| Formula | Space group | observed | Theory | Result |
|---|---|---|---|---|
| AlBNP | P-6m2 | - | PBE+D3(BJ) | lattice constant a 3.157 Å; lattice constant c 6.506 Å; density 2.447 g/cm³; mean distance to the nearest neighbour 1.823 Å; shortest distance from N to its first shell of neighbours 1.823 Å; longest distance from N to its first shell of neighbours 1.823 Å |
| orthorhombic Li4GeO4 | No. 63 | a = 7.772 Å (polycrystal, powder X-ray Rietveld refinement, on the paper's own axes) | DFT-PBEsol | lattice constant a 7.782 Å; lattice constant b 7.328 Å; lattice constant c 6.045 Å; density 3.167 g/cm³; mean distance to the nearest neighbour 1.845 Å |
| orthorhombic GdNi2Ga3 | No. 63 | - | PBE+U | lattice constant a 9.609 Å; lattice constant b 7.879 Å; lattice constant c 5.171 Å |
| Sr2HfTiO6 | I4/m | - | DFT-PBEsol | lattice constant a 5.600 Å; lattice constant c 8.042 Å; density 6.551 g/cm³; mean distance to the nearest neighbour 2.098 Å; shortest distance from Hf to its first shell of neighbours 2.057 Å; longest distance from Hf to its first shell of neighbours 2.058 Å |